DFT results

Calculations on an atomically thin sheet of CoSe (2L, θ = 0°, Se-over-hollow registry) with HSEsol yield a calculated band gap of 0.00 eV.
Calculations on WMoRuRh in P4mm (3 + 3 superlattice) with GGA-PBEsol yield a calculated band gap of 0.00 eV.
Calculations on InGaP2 in P3m1 (1 + 1 superlattice) with HSE yield an atomic volume of 22.9 Å^3/atom.
Calculations on Co2Cu3Pd3 in Pmmm (1 + 1 superlattice) with GGA-PBEsol yield a net spin moment of 0.57 μ_B/atom.
Calculations on VTe2 in #164 with rVV10 yield an atomic volume of 26.6 Å^3/atom. Measurements on VTe2 (C2/m) find a volume of 24.47 Å³/atom (diffraction).
With GGA-PBEsol, we obtain for MoWCoNi in P4/nmm (1 + 1 superlattice) a N(E) within ~0.4 eV of E_F of 0.872 states/eV per atom, a spin polarisation of the electronic states near the Fermi level of 3.21 %, a largest on-site spin moment of 0.395 μB, a magnetocrystalline anisotropy energy E_MCA (positive favors an easy axis) of -0.003 meV/atom, a magneto-crystalline anisotropy energy (MAE) per volume (positive values favour an easy axis) of -0.039 MJ/m³ and an element-resolved orbital moment for the most magnetic element of 0.028 μB.
With r²SCAN, we obtain for Nb2SiB in #194 an atomic volume of 14.5 Å^3/atom.
With BEEF-vdW, we obtain for Zr2HfN in #36 a formation energy per atom of -0.90 eV/atom.
Calculations on Sr4SbBiO in #107 with HSE (remark: doubtful: two programs disagree under PBEsol) yield a formation energy per atom of -1.66 eV/atom.
With GGA-PBEsol, we obtain for Zn2RbCsP2 in #164 a formation energy per atom of -0.42 eV/atom.
Calculations on InNiPtY in #186 with TPSS yield a N(E) within ~0.4 eV of E_F of 0.602 states/eV per atom.
With WC, we obtain for PdNbTa in #127 (1/1 SL) a N(E) within ~0.4 eV of E_F of 0.951 states/eV per atom.
Calculations on AgAu4La in #216 with PET-OMat-S (machine-learned potential) yield an atomic volume of 20.8 Å^3/atom.
Calculations on Cd2NiCo2CuFe2 in #115 with GGA-PBEsol yield an atomic volume of 12.8 Å^3/atom.
Calculations on CdZnK2F6 in #123 (1/1 SL) with GGA-PBEsol yield a ρ_calc of 4.036 g/cm³, a ⟨d_NN⟩ of 2.223 Å, an a-axis length of 4.259 Å, a lattice constant c of 8.391 Å, an avg. distance from Zn to its 6 NNs of 2.067 Å and an avg. distance from Cd to its 6 NNs of 2.171 Å.
Calculations on GaAlZnV in #25 (4/4 SL) with r²SCAN yield an avg. distance from Al to its 12 NNs of 2.721 Å.
With GGA-PBEsol, we obtain for CuAuCs2Se2 in #12 a calculated band gap of 1.36 eV.
With GGA-PBEsol, we obtain for Ir4NiCoSi4 in #164 (1/1 SL) a formation energy per atom of -0.61 eV/atom.
With r²SCAN, we obtain for Nb2Hf in #63 a N(E) within ~0.4 eV of E_F of 1.277 states/eV per atom.
Calculations on Cu2AgI2Br2 in #35 (1/1 SL) with r²SCAN yield an avg. distance from Br to its 3 NNs of 2.517 Å.
With GGA-PBEsol, we obtain for Ir4CoFeMo2 in #47 (1/1 SL) a N(E) within ~0.4 eV of E_F of 0.868 states/eV per atom, an isotropic shear modulus μ (Hill approximation) of 205.5 GPa, an E_Hill of 513.7 GPa, a Poisson's ratio (Voigt–Reuss–Hill average) of 0.250, a polycrystalline longitudinal sound velocity of 6.063 km s⁻¹ and a speed of sound (shear waves, polycrystal) of 3.501 km s⁻¹.
With DFT-LDA, we obtain for TiZrK2O6 in #10 (2/2 SL) (remark: doubtful: it includes the strain energy of another functional's geometry) a formation energy per atom of -2.71 eV/atom.
Calculations on ordered AlSb0.5As0.5 in #113 (2/2 SL) with r2SCAN+D4 yield a direction-averaged hole mass m_h (harmonic mean) of 0.422 m0 and a median photon energy hν for optical transitions of 4.365 eV.
With GGA-PBEsol, we obtain for L11 AgPt a N(E) within ~0.4 eV of E_F of 0.443 states/eV per atom.
With GGA-PBEsol, we obtain for TiZrMg2O6 in #146 (2/2 SL) a formation energy per atom of -3.12 eV/atom.
Calculations on C54 TiSi2 with HSE yield a calculated band gap of 0.00 eV. Measurements on it find a band gap of 0 eV (face-centred orthorhombic, a metal, no gap).
With HSE, we obtain for B2SbP in #26 a calculated band gap of 0.87 eV.
Calculations on ordered Hf0.5Ti0.5S2 in #164 (2/2 SL) with HSE06+D3 yield an atomic volume of 21.1 Å^3/atom.
Calculations on Sc4SbAsS2 in R-3m (2 + 2 superlattice) with GGA-PBEsol yield a N(E) within ~0.4 eV of E_F of 0.421 states/eV per atom.
Calculations on MnP-type IrSi in Pnma with r²SCAN yield a N(E) within ~0.4 eV of E_F of 0.378 states/eV per atom.
Calculations on BiAuSr in #186 with r²SCAN yield an atomic volume of 30.0 Å^3/atom. Experiment gives BiAuSr (P63/mmc) a volume of 28.80 Å³/atom (diffraction).
Calculations on Cu2LaLiP2 in #164 with GGA-PBEsol yield a N(E) within ~0.4 eV of E_F of 0.114 states/eV per atom.